Computed values

Crystal & Space group & Case & Theory & Calculated VBM–CBM gap [eV] & measured \\
\hline
Ra2SrMoO6 & P63mc, no. 186 & - & hybrid DFT (HSE06) & 3.8 & - \\
Ra2FeMoO6 & R-3m, no. 166 & - & DFT (r2SCAN) & 0.0 & - \\
LuPO4 & I41/a, no. 88 & - & DFT (r2SCAN) & 6.6 & LuPO4 (I41/amd): band gap = 8.27 eV (approximate) \\
CuInBr4 & I-4, no. 82 & - & DFT (PBE) & 1.2 & - \\
BaMg5Sb4 & I-4m2, no. 119 & - & hybrid DFT (HSE06) & 1.2 & - \\
rock-salt BaTe & - & start: HSE06 & GW (G₀W₀@HSE06) & 3.2 & - \\
CsH2P3O9 & P1, no. 1 & - & DD-r2SCANH with spin-orbit coupling & 10.5 & - \\
Na2CdSn & P63/mmc, no. 194 & - & r2SCAN+rVV10 & 0.0 & - \\
Bi2PtO2S2 & Cmcm, no. 63 & - & r2SCAN+D4 & 0.0 & - \\
MgZnTe2 & I-42d, no. 122 & - & hybrid DFT (HSE06) & 2.8 & - \\
Rb2Ge2O3 & I213, no. 199 & - & hybrid DFT (HSE06) & 2.5 & - \\
GeICl & P3m1 & - & hybrid DFT (HSE06) & 3.1 & - \\
δ-LiAlO2 & - & - & hybrid DFT (HSE06) & 8.1 & - \\
NaSnP & P63mc, no. 186 & - & optB86b-vdW & 0.6 & band gap = 0.95 eV (powder, diffuse reflectance) \\
SiPN & Pm, no. 6 & - & HSEsol & 1.3 & - \\
SrLuCuS3 & Cmcm, no. 63 & - & hybrid DFT (HSE06) & 2.2 & - \\
K2COS2·2H2O & P1, no. 1 & - & hybrid DFT (HSE06) & 3.8 & - \\
Ni3Zr4S8 & Cm & - & hybrid DFT (HSE06) & 0.7 & - \\
NaCoSnO4 & P3, no. 143 & - & DFT (r2SCAN) & 1.8 & - \\
Cs2TlAlF6 & Fm-3m & - & DFT (r2SCAN) & 6.1 & - \\
TlF2 & P21/c, no. 14 & start: r²SCAN & GW (G₀W₀@r2SCAN) & 4.2 & - \\
RbCeTe2 & R-3m, no. 166 & - & r2SCAN+rVV10 & 1.0 & - \\
wurtzite-derived Zn3MoN4 & - & - & GW (G₀W₀@r2SCAN) & 3.3 & - \\
As5Te7I & Cm & - & r2SCAN+D3 & 0.3 & - \\
LiH2PO4 & Pna21, no. 33 & - & r2SCAN+rVV10 & 6.5 & - \\
Ag2VO2(AsO4) & P-1, no. 2 & - & GW (G₀W₀@r2SCAN) & 3.1 & - \\
CsIBr & I4/mmm, no. 139 & - & hybrid DFT (HSE06) & 2.8 & - \\
CaFe2O2S2 & P21/c, no. 14 & - & DFT (r2SCAN) & 1.6 & - \\
Cs2AgBiBr6 & Cmcm, no. 63 & - & HSEsol & 1.4 & Cs2AgBiBr6 (Fm-3m): band gap = 2.02 eV \\
rhombohedral perovskite KNbO3 & - & - & r2SCANh & 3.6 & - \\
RbTaS3 & P63mc & - & hybrid DFT (HSE06) & 0.8 & - \\
Ca2YH7 & I4/mmm, no. 139 & - & r2SCANh & 0.9 & - \\